DFT results

K2SnSTe2 [P3m1, no. 156] was studied in optB88-vdW, where its atomic volume equals 33 A^3/atom.

Within PET-OMAD-S (machine-learned potential), lead germanide (Pb2Ge3) [C2/m, no. 12] is found to have an atomic volume of 30 A^3/atom.

Within LDA, tungsten vanadium carbide (WV2C2) [R-3m, no. 166] is found to have an atomic volume of 10 A^3/atom.

cadmium zinc selenide (Cd3Zn4Se7) [R3m, no. 160] was studied in PET-OMat-S (machine-learned potential), where its atomic volume equals 26 A^3/atom.

Within PET-OMAD-S (machine-learned potential), Mg2Cd4SeSTe4 [C2, no. 5] is found to have an atomic volume of 28 A^3/atom.

CsScGeBr6 [P312] (at 4 GPa) was studied in r²SCAN, where its atomic volume equals 32 A^3/atom.

RbLi2OCl [P4/mmm, no. 123] was studied in MACE-MPA-0+D3(BJ) (machine-learned potential), where its atomic volume equals 20 A^3/atom.

Within PBEsol, K3H2F [P-3m1, no. 164] is found to have an atomic volume of 20 A^3/atom.

beryllium zinc telluride (BeZn3Te4) [P-43m, no. 215] was studied in SevenNet-l3i5 (machine-learned potential), where its atomic volume equals 28 A^3/atom.

rubidium tin antimonide (RbSnSb) [P3m1, no. 156] was studied in PBEsol+D3, where its atomic volume equals 37 A^3/atom.

Ag2AlGaS4 [I-4] was studied in SevenNet-l3i5 (machine-learned potential), where its atomic volume equals 22 A^3/atom.

GaAlAsSb [Pmm2] (at 1.5 GPa) was studied in r²SCAN, where its atomic volume equals 25 A^3/atom.

Within HSE06, the Ni-Ag-Zn compound Ni2AgZn [Fm-3m, no. 225] (at 16 GPa) is found to have an atomic volume of 12 A^3/atom.

ordered Sn0.4375Ge0.375Si0.1875 [Pm, no. 6] was studied in r²SCAN, where its atomic volume equals 27 A^3/atom.

Within PBEsol, WC-type molybdenum phosphide (+1.5% biaxial strain in the (0001) plane) is found to have an atomic volume of 14 A^3/atom. Measurements on unstrained MoP (P-6m2) find a volume of 14.35 Å³/atom (diffraction).

Within r2SCAN+D3(BJ)+SOC, CsNaLiTaS4 [I-4, no. 82] (at 2 GPa) is found to have an atomic volume of 25 A^3/atom.